Computed values

Formula  Space group  System  Functional  Remark  Result  measured
NbWCo10  P312  -  GGA-PBEsol  -  calculated electronic band gap 0.0 eV  -
C4H7I2NO2  Cc, monoclinic  -  GGA-PBEsol  -  volume 15 Å³ per atom  -
Sr2AuZn  P21/m, monoclinic  in the Sr2RhZn lattice  r²SCAN  -  mean NN distance 2.934 Å; mean distance between the gold site and the 2 closest atoms 2.638 Å  -
C2H8MnN2O4Te2  P21/c, monoclinic  under 8 GPa  rVV10  -  calculated electronic band gap 0.9 eV  -
Zr2TiCu3  P4/mmm, tetragonal  -  HSE  -  magnetic moment per atom 0.5 μ_B/atom  -
YGaAl2N4  C2/m, monoclinic  -  GGA-PBEsol  -  minimum optical phonon frequency ω_min at the Γ point (imaginary modes negative) 115.9 cm^-1  -
Pd8Mn  I4/mmm, tetragonal  FM  HSE  -  magnetic moment per atom 0.8 μ_B/atom  -
Ca3NiMnO6  R-3c, rhombohedral  (11-20) biaxial strain, ε = -1.2%  LAK  not the ground state  largest local spin magnetic moment μ_spin 2.753 Bohr magnetons  unstrained Ca3NiMnO6 (R-3c): ordered moment 2.2 μB (for Mn, neutron powder diffraction)
NiIr2Cu5  Pmmm, orthorhombic  -  PET-OMat-S (machine-learned potential)  -  volume 13 Å³ per atom  -
InAl4Sb4As  I-4  -  GGA-PBEsol  -  volume 29 Å³ per atom  -
Zr3Se  Cmcm  on the lattice of Ti3Se  r²SCAN  -  Debye temperature derived from elastic moduli 421.1 K  -
Hf2FeSi  Pmmn, orthorhombic  -  HSE  -  DOS within ~0.2 eV of EF 0.451 states/eV per atom; spin polarization around the Fermi energy -3.72 %; largest local spin magnetic moment μ_spin 2.676 Bohr magnetons  -